theta-tantalum mononitride in P-6m2 by PET-OMAD-S (machine-learned potential) (remark: without LO-TO splitting) → highest optical phonon frequency at Γ 534 1/cm
Cu2BaSe2 in I4/mmm by DFT (PBEsol) (remark: without LO-TO splitting) → highest optical phonon frequency at Γ 184 1/cm
rock-salt cadmium telluride by DFT (PBE) → V/N 29.1 Å³/atom; vs measured: CdTe (F-43m): volume = 34.01 Å³/atom (diffraction)
Ga2InN3 in P3m1 by PET-OMAD-S (machine-learned potential) (remark: without LO-TO splitting) → highest optical phonon frequency at Γ 683 1/cm
InBN2 in P-4m2 by DFT (PBEsol) → V/N 9.9 Å³/atom
Ga2Pd2La in I4/mmm by DFT (PBEsol) (remark: without LO-TO splitting) → highest optical phonon frequency at Γ 210 1/cm
antifluorite magnesium silicide by DFT-LDA → compression modulus 59 GPa; vs measured: bulk modulus = 55 GPa
CrB-type nickel monoboride, at 9 gigapascals by DFT (PBEsol) → computed E_gap 0.00 eV; vs measured: NiB (Cmcm) at ambient pressure: band gap = 0 eV (metallic, no gap)